compound & symmetry & system & functional & remark & result & measured \\
\hline
rhombohedral PdAuO$_2$ & R-3m, rhombohedral & cell parameters taken from PdGaO$_2$ & PBEsol+DMFT & - & largest long-lived d-shell local moment in the paramagnetic state 0.041 Bohr magnetons; highest instantaneous on-site magnetic moment of the d electrons 0.802 Bohr magnetons & - \\
BaO4 & C2/c & - & MACE-MPA-0 (machine-learned potential) & - & Hill-averaged shear modulus G$_H$ 18.46 GPa; VRH Young's modulus 49.45 GPa; VRH Poisson's ratio 0.339; polycrystalline longitudinal sound velocity 4.138 km s⁻¹; polycrystalline transverse sound velocity 2.042 km s⁻¹; θ$_D$ from the mean sound velocity 276.1 K & - \\
tetragonal Zr$_4$CN$_2$ & I-4m2, tetragonal & - & r2SCAN meta-GGA & - & ab-plane electron-phonon resistivity at 300 K 53.82 μΩ·cm; phonon resistivity ρ$_{ph}$ parallel to c at T = 300 K 49.67 μΩ·cm; electron-phonon mass enhancement parameter λ 0.901; mean free path of electrons at 300 K 2.542 nm & - \\
tetragonal TaRhCoZn & I-4m2, tetragonal & pressurized to 20 GPa & HSE06 hybrid DFT & - & calculated band gap 0.0 eV & - \\
orthorhombic BaCu$_3$O$_4$ & Cmmm, orthorhombic & uniaxial ε_[001] = +4.5%, ε$_⊥$ = 0 & BEEF-vdW & - & mean density of states in a window of roughly ±0.2 eV centred on E$_F$ 0.286 states/eV per atom; spin polarisation in the vicinity of the Fermi level 9.89 %; maximum local spin moment 0.313 Bohr magnetons; E$_{strain}$ 5.254 meV per atom; uniaxial stress σ (positive in tension) 2.543 GPa & - \\
orthorhombic La$_2$MnCoSi$_6$ & Amm2, orthorhombic & - & r2SCAN meta-GGA & - & mean density of states in a window of roughly ±0.2 eV centred on E$_F$ 0.406 states/eV per atom & - \\
tetragonal Y$_2$AuZn & P4/mmm, tetragonal & - & HSE06 hybrid DFT & - & atomic volume 23 Å³/atom & - \\
trigonal ordered InP$_{0.75}$As$_{0.25}$ & P3m1, trigonal & - & HSE06 hybrid DFT & - & formation energy from the elements -0.3 eV atom⁻¹ & - \\
tetragonal Ag$_2$SeI$_4$ & I4/m, tetragonal & - & MACE-MPA-0 (machine-learned potential) & - & bulk modulus K 5 GPa & - \\
tetragonal Y$_2$ZnIn & P4/mmm, tetragonal & uniaxial strain ε = +2.4% along [001] & HSE06 hybrid DFT & - & calculated band gap 0.0 eV & - \\
Ba4Sn3O10 & I4/mmm & - & rigid-ion Morse (force field) & - & atomic volume 15 Å³/atom & - \\
orthorhombic Ga$_3$Al$_2$AsSb$_4$ & Imm2, orthorhombic & uniaxial ε_[010] = +1.5%, ε$_⊥$ = 0 & r2SCAN meta-GGA & - & calculated band gap 0.5 eV & - \\
tetragonal RuIn$_3$ & P4$_2$/mnm, tetragonal & under +3.6% shear between [001] and [110] & HISS & - & calculated band gap 0.5 eV & - \\
orthorhombic Y$_3$C & Immm, orthorhombic & - & DFT (PBEsol) & - & calculated band gap 0.0 eV & - \\
trigonal Ti$_3$WC$_2$As$_2$ & P3m1, trigonal & - & DFT (PBEsol) & - & Hill-averaged shear modulus G$_H$ 136.7 GPa; VRH Young's modulus 335.5 GPa; single-crystal elastic constant C11 347.9 GPa; single-crystal elastic constant C12 113.3 GPa; single-crystal elastic constant C13 141.5 GPa; single-crystal elastic constant C33 357.4 GPa & - \\
monoclinic Lu$_4$PAsBiSb & P2/m, monoclinic & - & MACE-MPA-0 (machine-learned potential) & - & bulk modulus K 69 GPa & - \\
monoclinic ordered MgS$_{0.6}$Se$_{0.4}$ & Cm, monoclinic & (001) biaxial strain, ε = -2.4% & DFT (PBEsol) & - & E$_{strain}$ 5.347 meV per atom; average in-plane stress (tensile positive) -1.508 GPa & - \\
tetragonal BaYSe$_2$F & P4/mmm, tetragonal & - & HSE06 hybrid DFT & - & calculated band gap 2.4 eV & - \\
trigonal HfSeTe & P3m1, trigonal & pressurized to 4.5 GPa & optB88-vdW & - & atomic volume 26 Å³/atom & - \\
trigonal TiNbNi$_2$Zn$_2$ & P-3m1, trigonal & uniaxial ε_[1-100] = +2%, ε$_⊥$ = 0 & r2SCAN meta-GGA & - & mean nearest-neighbour distance 2.500 Å; distance from titanium to the closest atom in its first coordination shell 2.557 Å; longest Ti bond length in the first coordination shell 2.833 Å & - \\
rhombohedral Cd$_3$Zn$_2$Se$_2$Te$_3$ & R3m, rhombohedral & - & r2SCAN meta-GGA & without LO-TO splitting & top zone-centre optical mode 217 1/cm & - \\
K5AuSb2 & R-3m & - & r2SCAN meta-GGA & - & lowest zone-center optical phonon frequency (negative if imaginary) 36.63 1/cm & - \\
trigonal Cd$_3$Sb$_2$ & P-3m1, trigonal & - & DFT-LDA & - & mean density of states in a window of roughly ±0.2 eV centred on E$_F$ 0.363 states/eV per atom & - \\
tetragonal YAu$_3$P & I4mm, tetragonal & - & mBEEF & doubtful: it relaxed to a cell whose proportions differ from the given one's by over 8% & formation energy from the elements -0.6 eV atom⁻¹ & - \\
Ag2SnGeBr6 & R3 & -4.5% uniaxial strain along [0001] & HSE06 hybrid DFT & - & mean ε$_{trans}$ 0.917 % & - \\
orthorhombic FeRhCu$_4$ & Amm2, orthorhombic & - & MACE-MPA-0 (machine-learned potential) & - & lowest zone-center optical phonon frequency (negative if imaginary) 103.1 1/cm & - \\
rhombohedral NaInS$_2$ & R3m, rhombohedral & - & HSE06 hybrid DFT & - & calculated minimum direct band gap 2.953 eV & - \\
white tin (tin) & - & uniaxial strain ε = -2.4% along [100] & DFT (PBEsol) & - & atomic volume 27 Å³/atom & unstrained Sn (I41/amd): volume 27.05 Å³/atom (diffraction) \\
Mg2Pb2SnS5 & R3m & -1.2% uniaxial strain along [0001] & vdW-DF-C09 & - & atomic volume 22 Å³/atom & - \\
CuO & P42/mmc & - & r2SCAN meta-GGA & - & atomic volume 11 Å³/atom & CuO (C2/c): volume 10.13 Å³/atom (diffraction) \\
trigonal BaBiAsO$_6$ & P312, trigonal & cell parameters taken from SrBiAsO$_6$ & r²SCAN+D3(BJ) & - & lowest zone-center optical phonon frequency (negative if imaginary) 67.24 1/cm; mean high-frequency relative permittivity 3.898; n$_∞$ (orientational average) 1.974; extraordinary minus ordinary refractive index -0.261 & - \\
hexagonal FeIr$_3$ & P6$_3$/mmc, hexagonal & - & HSE06 hybrid DFT & not the ground state & mean density of states in a window of roughly ±0.4 eV centred on E$_F$ 0.626 states/eV per atom; spin polarisation in the vicinity of the Fermi level 13.56 %; Γ-point frequency of the computational cell's topmost phonon branch 217.6 1/cm; maximum local spin moment 3.570 Bohr magnetons & - \\